First-principles data

Q: What does SevenNet-l3i5 (machine-learned potential) give for PbCdSb4O12 (P-31m)?
A: The volume is 14.4 Å³ per atom.

Q: What does DFT (PBE) give for Ta2Mo3Co3 (Amm2) (under 3 GPa pressure)?
A: The volume is 14.3 Å³ per atom.

Q: What does MACE-MPA-0 (machine-learned potential) give for ScN (P-6m2)?
A: The volume is 12.1 Å³ per atom.
When ScN (Fm-3m) is measured, the volume is 10.94 Å³/atom (diffraction).

Task: estimate the MS2 result for Li3AlH6 (lithium aluminum hexahydride) (R-3) (uniaxially strained by +2% along [0001]).
Answer: volume 8.6 Å³ per atom
In the lab, unstrained Li3AlH6 (R-3) shows a volume of 8.94 Å³/atom (diffraction).

Task: estimate the DFT (r2SCAN) result for ZrHf4N5 (Immm).
Answer: volume 11.6 Å³ per atom

Q: What does MACE-MPA-0 (machine-learned potential) give for Ti3MoAl8 (Imm2)?
A: The volume is 15.6 Å³ per atom.

Q: What does PBE+D3(BJ) give for Al2B4N3P3 (Cm)?
A: The volume is 12.7 Å³ per atom.

Task: estimate the PET-MAD-S 1.6+D3(BJ) (machine-learned potential) result for InGaAl4As6 (C222) (biaxially strained by +1.2% in the (001) plane).
Answer: volume 23.7 Å³ per atom

Task: estimate the r2SCAN+D3(BJ) result for Mo4SSe7 (Pm) (biaxially strained by +3% in the (001) plane).
Answer: volume 21.1 Å³ per atom

Q: What does DFT (PBE) give for ScCu2GaO4 (P-3m1)?
A: The volume is 12.3 Å³ per atom.

Task: estimate the MACE-MPA-0 (machine-learned potential) result for Na9Ga4 (Cmcm) (biaxially strained by +3% in the (001) plane).
Answer: volume 28.0 Å³ per atom

Q: What does DFT (PBEsol) give for K2HgAs (P63/mmc)?
A: The volume is 30.5 Å³ per atom.

Q: What does SevenNet-l3i5 (machine-learned potential) give for Ti3Nb3Al2C4 (P3m1)?
A: The volume is 13.2 Å³ per atom.

Q: What does DFT (PBEsol) give for ZnRh2O4 (Fd-3m)?
A: The volume is 11.0 Å³ per atom.
When ZnRh2O4 (Fd-3m) is measured, the volume is 11.12 Å³/atom (diffraction).

Q: What does DFT (LDA) give for ScInN2 (R-3m) (-2.4% biaxial strain in the (0001) plane)?
A: The volume is 11.3 Å³ per atom.

Task: estimate the SevenNet-l3i5 (machine-learned potential) result for Ti7NiSi8 (Pm) (+1.2% biaxial strain in the (001) plane).
Answer: volume 14.8 Å³ per atom

Task: estimate the DFT (PBEsol) result for TiTaSiGe (Pmmm) (biaxially strained by -2% in the (001) plane).
Answer: volume 15.1 Å³ per atom

Task: estimate the DFT (LDA) result for CaPbTe2 (P4/mmm).
Answer: volume 31.3 Å³ per atom

Q: What does EAM (force field) give for Fe2CoCu (Pmmm)?
A: The volume is 11.7 Å³ per atom.

Task: estimate the rev-vdW-DF2 result for SnGeSe2 (Pmn21) (biaxially strained by +0.8% in the (010) plane).
Answer: volume 25.6 Å³ per atom

Q: What does GFN1-xTB (tight binding) give for In2Ga2AlN5 (I-4m2)?
A: The volume is 14.4 Å³ per atom.

Q: What does DFT (PBEsol) give for PtPd2Cd (C2/m) (biaxially strained by +2.25% in the (100) plane)?
A: The volume is 16.0 Å³ per atom.

Q: What does PBE+D3(BJ) give for Sb8Te9 (R-3m)?
A: The volume is 31.3 Å³ per atom.
In experiments on Sb8Te9 (R-3m), the volume is 31.85 Å³/atom (293 K, diffraction).

Q: What does rev-vdW-DF2 give for SnS (Imm2)?
A: The volume is 24.6 Å³ per atom.
Measurements on SnS (Pnma) find a volume of 24.54 Å³/atom (diffraction).